Computed values

InLa [Pm-3m], on the lattice of ThLa by DFT (r2SCAN) -> bulk modulus B0 33 GPa
CuZr [Cmcm] by MACE-MPA-0 (machine-learned potential) -> average volume per atom 18 Å^3/atom
ScAlN₂ [#156], [11-20] axis strained uniaxially by +2.4% by DFT (PBE) -> mean transverse normal strain -0.882 %
Ga₃Li [#221] by DFT (r2SCAN) -> wavenumber of the lowest-lying optical phonon at the Brillouin zone centre (negative if imaginary) 96.49 cm⁻¹
body-centered cubic La by DFT (r2SCAN) (remark: doubtful: the cell is unstable against strain in DFT) -> elastic stiffness coefficient c11 -16.81 GPa, elastic stiffness coefficient c12 46.32 GPa, elastic stiffness coefficient c44 2.88 GPa; vs observed: C44 10 GPa (bcc, bcc phase, stabilised by temperature)
As [#221] by r2SCAN+D4 -> average volume per atom 20 Å^3/atom; vs observed: As (R-3m): volume 21.33 Å³/atom (78 K, diffraction)
CuAu-ordered Ga2PAs [P-4m2] by DFT (PBEsol) -> elastic stiffness coefficient c44 58.11 GPa, νH 0.256, Vickers hardness (empirical model) 6.932 GPa, vL (polycrystal) 5.468 km/s, aggregate shear-wave velocity VS 3.133 km/s, θD from elastic constants 371.1 K
AgAsSe₂ [#166], at 0.5 gigapascals by DFT (PBE) -> density of states N(E) averaged over approximately EF ± 0.2 eV 0.104 states/eV per atom